Calculated properties

We ran Buckingham (force field) on TiO$_2$-II (+1% biaxial strain in the (010) plane) and found that its average volume per atom is 10.1 A^3/atom. In the lab, unstrained TiO2 (P42/mnm) shows a volume of 10.41 Å³/atom (diffraction).